Simulation summary

## triclinic C<sub>5</sub>H<sub>16</sub>ClN<sub>2</sub>O<sub>4</sub>PPd [P-1]
r2SCAN+rVV10 results
mean atomic volume: 9.2 A^3/atom
observed: volume 9.53 Å³/atom (100 K, diffraction)

## tetragonal SnZn<sub>2</sub>AuCa [I4mm]
r²SCAN results
mean atomic volume: 21.4 A^3/atom

## BaZrS3 [P63/mmc]
r2SCAN+rVV10 results
mean atomic volume: 25.3 A^3/atom

## monoclinic Rh<sub>3</sub>MoV [C2/c]
r²SCAN results
mean atomic volume: 14.0 A^3/atom